| crystal | symmetry | theory | remark | result | experiment |
|---|---|---|---|---|---|
| NiMgO$_{2}$ | No. 227 | r²SCAN+U | - | largest local moment 1.70 μB; μ_0M_s 0.63 T; energy of the lowest non-ferromagnetic order relative to the ferromagnetic state 1.2 meV per magnetic atom | - |
| Bi$_{2}$FeZr$_{6}$ | No. 189 | r2SCAN | - | largest local moment 2.08 μB; μ_0M_s 0.00 T; abs(P(E$_{F}$)) 0.0 %; energy of the lowest non-ferromagnetic order relative to the ferromagnetic state -6 meV per magnetic atom | - |
| UHf2C3 | Immm | r2SCAN | - | largest local moment 0.55 μB; μ_0M_s 0.00 T; abs(P(E$_{F}$)) 0.0 %; energy of the lowest non-ferromagnetic order relative to the ferromagnetic state -9 meV per magnetic atom | - |
| HgCaSr | No. 62 | HSE06 | - | largest local moment 0.06 μB; μ_0M_s 0.04 T | - |
| VCsBr$_{3}$ | No. 194 | r²SCAN+U+rVV10 | - | largest local moment 2.54 μB; μ_0M_s 0.00 T; energy of the lowest non-ferromagnetic order relative to the ferromagnetic state -90 meV per magnetic atom | ordered moment = 1.87 μB (for V, neutron diffraction) |
| Sc6PtCl10 | C2/m | r²SCAN+rVV10 | - | largest local moment 0.55 μB; μ_0M_s 0.04 T; abs(P(E$_{F}$)) 55 %; energy of the lowest non-ferromagnetic order relative to the ferromagnetic state 11 meV per magnetic atom | - |
| Bi$_{5}$TiCe$_{3}$ | No. 193 | r²SCAN+rVV10 | the magnetic order is undecided | largest local moment 1.05 μB; μ_0M_s 0.05 T; abs(P(E$_{F}$)) 16 %; energy of the lowest non-ferromagnetic order relative to the ferromagnetic state -2 meV per magnetic atom | - |
| AcCaN$_{3}$ | No. 8 | PBEsol | - | largest local moment 0.09 μB; μ_0M_s 0.00 T; abs(P(E$_{F}$)) 0.0 %; energy of the lowest non-ferromagnetic order relative to the ferromagnetic state -245 meV per magnetic atom | - |
| Cr$_{2}$CsNS$_{2}$ | No. 25 | r²SCAN+rVV10 | - | largest local moment 2.29 μB; μ_0M_s 0.00 T; energy of the lowest non-ferromagnetic order relative to the ferromagnetic state -101 meV per magnetic atom | - |
| NbFeBa$_{2}$O$_{6}$ | No. 123 | r2SCAN | - | largest local moment 3.82 μB; μ_0M_s 0.00 T; energy of the lowest non-ferromagnetic order relative to the ferromagnetic state -199 meV per magnetic atom | - |
| CrBa$_{2}$S$_{2}$Br$_{2}$ | No. 139 | r²SCAN+rVV10 | - | largest local moment 3.32 μB; μ_0M_s 0.00 T; energy of the lowest non-ferromagnetic order relative to the ferromagnetic state -110 meV per magnetic atom | - |
| NiLiO$_{2}$ | No. 14 | r²SCAN+U | - | largest local moment 0.99 μB; μ_0M_s 0.00 T; energy of the lowest non-ferromagnetic order relative to the ferromagnetic state -3 meV per magnetic atom | - |
| ZnFe$_{4}$B$_{4}$ | No. 71 | r2SCAN | - | largest local moment 2.11 μB; μ_0M_s 1.11 T; abs(P(E$_{F}$)) 21 %; energy of the lowest non-ferromagnetic order relative to the ferromagnetic state 17 meV per magnetic atom | - |
| RuZrLiH$_{6}$ | No. 216 | r2SCAN | - | largest local moment 0.22 μB; μ_0M_s 0.08 T; abs(P(E$_{F}$)) 51 %; energy of the lowest non-ferromagnetic order relative to the ferromagnetic state 11 meV per magnetic atom | - |
| Ti$_{2}$EuSrO$_{5}$ | No. 123 | r2SCAN | the magnetic order is undecided | largest local moment 6.57 μB; μ_0M_s 0.71 T; abs(P(E$_{F}$)) 43 %; energy of the lowest non-ferromagnetic order relative to the ferromagnetic state 0.0 meV per magnetic atom | - |
| Ta6PtSn | Pm-3 | r2SCAN | the magnetic order is undecided | largest local moment 0.08 μB; μ_0M_s 0.06 T; abs(P(E$_{F}$)) 18 %; energy of the lowest non-ferromagnetic order relative to the ferromagnetic state 1 meV per magnetic atom | - |
| EuB$_{6}$ | No. 221 | r2SCAN | the magnetic order is undecided | largest local moment 6.73 μB; μ_0M_s 1.11 T; abs(P(E$_{F}$)) 85 %; energy of the lowest non-ferromagnetic order relative to the ferromagnetic state 4 meV per magnetic atom | saturation magnetisation = 1.1 T (low temperature) |
| half-Heusler RuTiSb | - | r2SCAN | - | largest local moment 0.55 μB; μ_0M_s 0.18 T; abs(P(E$_{F}$)) 48 %; energy of the lowest non-ferromagnetic order relative to the ferromagnetic state 15 meV per magnetic atom | - |
| TiFeCo2 | Fm-3m | r2SCAN | - | largest local moment 3.17 μB; μ_0M_s 1.35 T; abs(P(E$_{F}$)) 56 %; energy of the lowest non-ferromagnetic order relative to the ferromagnetic state 168 meV per magnetic atom | - |
| Ti$_{3}$LiO$_{4}$ | No. 221 | r2SCAN | - | largest local moment 0.72 μB; μ_0M_s 0.09 T; abs(P(E$_{F}$)) 13 %; energy of the lowest non-ferromagnetic order relative to the ferromagnetic state -36 meV per magnetic atom | - |
| NiRb$_{2}$F$_{5}$ | No. 123 | r²SCAN+U | - | largest local moment 0.91 μB; μ_0M_s 0.00 T; energy of the lowest non-ferromagnetic order relative to the ferromagnetic state -73 meV per magnetic atom | - |
| CuNaP | No. 194 | r²SCAN+rVV10 | the magnetic order is undecided | largest local moment 0.08 μB; μ_0M_s 0.05 T; abs(P(E$_{F}$)) 2 %; energy of the lowest non-ferromagnetic order relative to the ferromagnetic state 1 meV per magnetic atom | - |
| CoTeSeBr$_{2}$ | No. 6 | r²SCAN+rVV10 | - | largest local moment 0.22 μB; μ_0M_s 0.03 T; abs(P(E$_{F}$)) 52 %; energy of the lowest non-ferromagnetic order relative to the ferromagnetic state 6 meV per magnetic atom | - |
| Co3NbO6 | R3 | r²SCAN+rVV10 | - | largest local moment 2.46 μB; μ_0M_s 0.00 T; energy of the lowest non-ferromagnetic order relative to the ferromagnetic state -13 meV per magnetic atom | - |